formula, symmetry, method, remark, result, measured
Ca3Fe2O5Cl2, I4/mmm, r2SCAN+U+rVV10, -, density 3.73 g/cm3; E_compound − E_competing phases 13 meV per atom, -
RbLuSn, P4/nmm, HSE06, -, calculated band gap 1.15 eV, -
kesterite Cu2ZnGeS4, I-4, HSE06, -, calculated minimum direct energy gap 1.88 eV, "band gap 2.25 eV (single crystal, spectroscopic ellipsometry at room temperature)"
ErOs2Si2, I4/mmm, r²SCAN, 4f moments left out, magnetic moment per atom 0.00 μB per atom, -